First-principles data

Task: estimate the LDA result for TiNiAgAl (space group F-43m).
Answer: theoretical bandgap 0.0 eV

Q: What does rev-vdW-DF2 give for Nb$_{3}$WS$_{7}$Te (space group Pm) (at a pressure of 4.5 GPa)?
A: The average DOS within approximately ±0.4 eV of the Fermi level is 0.642 states/eV per atom.

Q: What does GGA-PBEsol give for Ni$_{6}$PtFe$_{5}$ (space group Immm)?
A: The average DOS within approximately ±0.4 eV of the Fermi level is 0.840 states/eV per atom, the electron spin polarization in an energy window around E$_{F}$ is -38.75 % and the largest single-site spin moment (m$_{max}$) is 2.709 μB.

Q: What does r²SCAN give for Sn$_{4}$CuPd$_{2}$ (space group C2/m)?
A: The avg. NN distance at the Cu site (8 neighbors) is 2.709 angstrom.

Q: What does SevenNet-0 (machine-learned potential) give for PbSr$_{4}$SeI$_{2}$ (space group P2/m) (remark: doubtful: it relaxed to a cell whose proportions differ from the given one's by over 8%; without LO-TO splitting)?
A: The maximum zone-center phonon frequency (no LO-TO splitting) is 116 cm⁻¹.

Task: estimate the GGA-PBEsol result for NiFeRh$_{2}$Zr$_{8}$ (space group P42$_{1}$2) (ε$_{biax}$ = -0.75% in the (001) plane).
Answer: cell volume per atom 18 Å^3/atom

Task: estimate the HSE06 result for a 2D sheet of CeNI.
Answer: theoretical minimum direct band gap 2.380 eV

Task: estimate the SevenNet-0 (machine-learned potential) result for Ta4Nb5 (space group P-3m1).
Answer: ΔE$_{f}$ 0.0 eV atom⁻¹

Q: What does r2SCAN+SOC give for Ta$_{3}$HfBe$_{8}$ (space group Fmmm)?
A: The ΔE$_{f}$ is -0.2 eV atom⁻¹.

Q: What does GGA-PBEsol give for Sn$_{4}$CuAuPd$_{2}$ (space group P$\bar{3}$m1)?
A: The theoretical bandgap is 0.0 eV.

Q: What does PBE0 give for CuS$_{2}$C$_{2}$O$_{6}$F$_{6}$ (space group P$\bar{1}$)?
A: The total magnetic moment per atom is 0.1 μ_B/atom.

Task: estimate the r2SCAN0 result for Cu4Zr2Te5S (space group Cm).
Answer: theoretical minimum direct band gap 1.629 eV

Q: What does HSE06+D3 give for CS2 (space group Pnma) (at 0.5 GPa)?
A: The theoretical minimum direct band gap is 4.156 eV.

Task: estimate the GGA-PBEsol result for Cu$_{2}$Y$_{3}$GdO$_{8}$ (space group Amm2) (uniaxial strain ∥ [010]: +1%).
Answer: d$_{max}$ from O to its first coordination shell 2.255 angstrom and mean transverse normal strain -0.204 %

Task: estimate the LDA result for Au$_{4}$PtSr (space group P$\bar{6}$m2).
Answer: average DOS within approximately ±0.2 eV of the Fermi level 0.259 states/eV per atom

Task: estimate the SevenNet-l3i5 (machine-learned potential) result for In$_{2}$NaBr$_{3}$ (space group C2/m) (ordered C2 structure with 50% unlike-atom pairs).
Answer: bulk modulus B 13 GPa

Q: What does HSE06 give for ordered In$_{0.75}$Al$_{0.25}$Sb (space group Pc)?
A: The theoretical bandgap is 0.7 eV.

Q: What does PET-OMat-S (machine-learned potential) give for Mg$_{2}$SnS$_{3}$ (space group P3m1)?
A: The minimum optical phonon frequency ω$_{min}$ at the Γ point (imaginary modes negative) is 19.59 cm⁻¹.

Q: What does revPBE0 give for Cd2ZnSe3 (space group P3m1) (on the lattice of Cd2ZnS3)?
A: The theoretical bandgap is 2.7 eV.
In the lab, unstrained Cd2ZnSe3 (alloy, P63mc) shows a band gap of 1.99 eV (295 K, photoluminescence).

Q: What does r2SCAN+rVV10 give for Sn3Ge5Se8 (space group P1)?
A: The ΔE$_{f}$ is -0.3 eV atom⁻¹.

Q: What does GGA-PBEsol give for SnPt$_{2}$Y (space group P6$_{3}$/mmc) (uniaxial strain ∥ [1$\bar{1}$00]: +1.5%)?
A: The cell volume per atom is 20 Å^3/atom.

Q: What does BEEF-vdW give for SnPbMgS$_{3}$ (space group P3m1)?
A: The theoretical minimum direct band gap is 0.783 eV.

Task: estimate the DD-RSH-CAM result for indium vanadate (space group I4$_{1}$/a) (lattice parameters set to ScVO$_{4}$ values).
Answer: theoretical minimum direct band gap 4.257 eV

Task: estimate the GGA-PBEsol result for AlLiTl$_{2}$H$_{6}$ (space group Fm$\bar{3}$m).
Answer: static dielectric constant 62

Task: estimate the PET-OMat-S (machine-learned potential) result for Nb$_{3}$HfSi$_{2}$Sn$_{2}$ (space group P$\bar{6}$m2).
Answer: ΔE$_{f}$ -0.3 eV atom⁻¹

Q: What does r²SCAN give for Hf2Ni3Si4 (space group P-3m1)?
A: The mass per unit volume is 7.889 g/cm3, the average nearest-neighbor distance ⟨d$_{NN}$⟩ is 2.329 angstrom, the lattice parameter a is 3.825 angstrom, the c-axis lattice parameter is 10.72 angstrom and the avg. NN distance at the Hf site (3 neighbors) is 2.500 angstrom.

Q: What does LDA give for NiIrCrTa (space group Pmmm)?
A: The longitudinal sound speed in the polycrystalline material is 5.575 km/s, the transverse sound velocity v$_{t}$ of the polycrystalline aggregate is 3.008 km/s and the Debye temperature (elastic) is 426.2 K.

Task: estimate the WC result for Tl3SeO4F (space group I4/mcm) (remark: doubtful: it includes the strain energy of another functional's geometry).
Answer: ΔE$_{f}$ -1.0 eV atom⁻¹

Q: What does HSE06+D3 give for WS2 (space group P-6m2) (at 1.5 GPa)?
A: The theoretical bandgap is 1.9 eV.
As measured, WS2 (P-6m2) has an optical gap of 2.0 eV (film, 1 layer, photoluminescence).

Task: estimate the GGA-PBEsol result for Sc3In2Al2N7 (space group R3m).
Answer: ΔE$_{f}$ -1.1 eV atom⁻¹

Task: estimate the PBE0@PBE result for AlGa$_{2}$P$_{3}$ (space group Cm) (ε$_{biax}$ = -1% in the (010) plane).
Answer: theoretical minimum direct band gap 2.852 eV

Q: What does SevenNet-l3i5 (machine-learned potential) give for In$_{5}$Co$_{4}$Fe (space group P4/mmm) (ε = +1.6% along [110], all other strain components zero)?
A: The strain-induced change in total energy is 2.391 meV atom⁻¹ and the σ (uniaxial, tension positive) is 3.021 GPa.